Formula; Space group; Case; measured; Method; Remark; Result
GaBP₂; P-4m2; -; -; PET-MAD-S 1.6 (machine-learned potential); doubtful: the cell and its end members may not have kept one structure; alloy formation enthalpy from the F-43m parent compounds GaP and BP 223.3 meV/atom
Al₂PbGeI₂; P3m1; free-standing 2D crystal, 1-layer; -; LDA; doubtful; work function 4.07 eV
BiSbSe₃; Pnma; (100) slab, 17.4-Å-thick slab; -; MACE-MPA-0 (machine-learned potential); -; surface formation energy 0.05 J m-2
SnBiSbTe₄; -; free-standing 2D crystal; -; LAK; doubtful; ionization potential (IP) 4.86 eV
fluorite-type SrCl2; Fm-3m; (110) surface, 22.0 Å film; bulk SrCl2 (Fm-3m): band gap = 7.5 eV (Cl K and L2); HSE06@PBE; -; calculated minimum direct band gap 5.873 eV
TeCrO6; Pm; -; -; MACE-MPA-0+D3(BJ) (machine-learned potential); -; average volume per atom 14.8 Å³ per atom
Cr3Te; Fm-3m; (110) surface, 8.3 Å film; -; WC; doubtful: it includes the strain energy of another functional's geometry; surface formation energy 1.10 J m-2
Pt₆TaGeSi; P-6; -; -; WC; -; calculated band gap 0.00 eV
HfSn₂SSe₅; Cm; free-standing 2D crystal, thickness of 2 layers; -; PBE+D3(BJ); doubtful; ionization potential (IP) 5.78 eV
ScInN2; P2/m; neutral In vacancy (site 2 of 2), 24-atom cell; -; r2SCAN; -; "mean radial displacement of the defect's first coordination shell (positive outward) 0.114 angstrom; displacement d_max of the most displaced host atom 0.122 angstrom"
BiSb₃STe₃Se₂; Cm; -; -; PBE+D3(BJ); -; "average distance d_avg from Te to the 2 nearest atoms 2.954 angstrom; average distance d_avg from Se to the 2 nearest atoms 2.815 angstrom"
BaSrZrSnO6; F-43m; -; -; MACE-MPA-0 (machine-learned potential); -; "arithmetic mean of the Voigt and Reuss shear moduli 84.65 GPa; E_Hill 212.3 GPa; ν_VRH 0.254; polycrystalline longitudinal sound velocity 6.531 km/s; polycrystalline shear wave velocity 3.749 km/s; elastic Debye temperature θD 506.8 K"